Calculated properties

Within mBJ, TaLaMg2O6 (space group R-3) is found to have a calculated energy gap of 5.12 eV. Within SCAN, HfLi2Na2S2O2 (space group C2/m) is found to have a calculated energy gap of 2.14 eV. FeCaOTe (space group P21/m) was studied in GGA-PBEsol, where its calculated energy gap equals 0.46 eV. Within GGA-PBEsol, GaSc3La2N6 (space group Pm) is found to have a calculated energy gap of 0.23 eV. LiAgSO4 (space group I-4) was studied in TASK, where its calculated energy gap equals 4.58 eV. Within GGA-PBEsol, Nb2HfP (space group Cmcm) (+4.5% isotropic strain within the (001) plane) is found to have a calculated energy gap of 0.00 eV. PtHfTe4 (space group P2/m) (keeping the TiPtTe4 lattice) was studied in SCAN, where its calculated energy gap equals 0.00 eV. PbSnBe2As4 (space group I-4) (at 3 GPa) was studied in HSE12s, where its calculated energy gap equals 0.52 eV. In2ZrSe3 (space group P21/m) was studied in TPSS, where its calculated energy gap equals 0.00 eV. Within r2SCAN+SOC, MoW4Ge3 (space group I4/mcm) is found to have a calculated energy gap of 0.00 eV. Within GGA-PBEsol, SrRuFeO6 (space group P-31m) (remark: not the ground state) is found to have a calculated energy gap of 0.00 eV. Within LDA, PdIn2Br4Cl2 (space group I4/mmm) (-1% uniaxial strain along [001]) is found to have a calculated energy gap of 0.00 eV. Within HSE, Al3Co2W3 (space group P-62m) (+1.2% isotropic strain within the (11-20) plane) is found to have a calculated energy gap of 0.00 eV. Within r2SCAN+rVV10, Sn2Ba7Li2P12O40 (space group P-1) is found to have a calculated energy gap of 4.54 eV. Lu8O8H7F (space group R3m) was studied in r²SCAN, where its calculated energy gap equals 3.47 eV. Mg4GeTeSe4 (space group I4/m) was studied in r²SCAN, where its calculated energy gap equals 0.83 eV. TaLi7O6 (space group R3) (+1.5% shear deformation between [0001] and [11-20]) was studied in LDA, where its calculated energy gap equals 4.41 eV. Within HSE06+D3(BJ), TiSn3SSe7 (space group P3m1) (at 4 GPa) is found to have a calculated energy gap of 0.27 eV. AlMg8 (space group I4/mmm) was studied in HSE, where its calculated energy gap equals 0.00 eV. Within LDA, Pd3CoFe2 (space group P2/m) is found to have a calculated energy gap of 0.00 eV. GaIn2Se2S (space group P3m1) (at 0.5 GPa) was studied in HLE17, where its calculated energy gap equals 1.07 eV. Within HSE, Tl3SeO3F3 (space group R3) (keeping the Tl3TeO3F3 lattice) is found to have a calculated energy gap of 3.57 eV. Within r²SCAN, Zn4HgS2Te3 (space group R3m) (-1% isotropic strain within the (0001) plane) is found to have a calculated energy gap of 0.00 eV. Within GW (G0W0@r2SCAN), C3H6WN2O6 (space group P21/m) is found to have a calculated energy gap of 6.38 eV. dicalcium manganate (space group I4/mmm) was studied in r²SCAN (remark: not the ground state; doubtful), where its calculated energy gap equals 0.41 eV. SrNbNO2 (space group Ima2) (at 5 GPa) was studied in PBEsol+DMFT, where its calculated energy gap equals 2.12 eV. In experiments on SrNbNO2 (alloy, I4/mcm) at ambient pressure, the band gap is 1.9 eV (optical absorption edge). NaAs4N3O6 (space group P6/mmm) was studied in r2SCAN+D3(BJ), where its calculated energy gap equals 3.49 eV. Au6Ag2GeSb (space group C2) (keeping the Ag2Au6InSb lattice) was studied in HISS, where its calculated energy gap equals 0.00 eV. AlNi2Hf2As (space group I-42d) (+2% strain along [001], no Poisson relaxation) was studied in HSE, where its calculated energy gap equals 0.70 eV. C4H6N2S2Sn (space group Pmmn) (at 3 GPa) was studied in HSE06+D3, where its calculated energy gap equals 4.77 eV. Within PBE0, GaBP2 (space group Aem2) is found to have a calculated energy gap of 1.23 eV. C14H14Cl2ZnN2O (space group P-1) (keeping the C14H14Cl2HgN2O lattice) was studied in DD-PBE0, where its calculated energy gap equals 4.13 eV.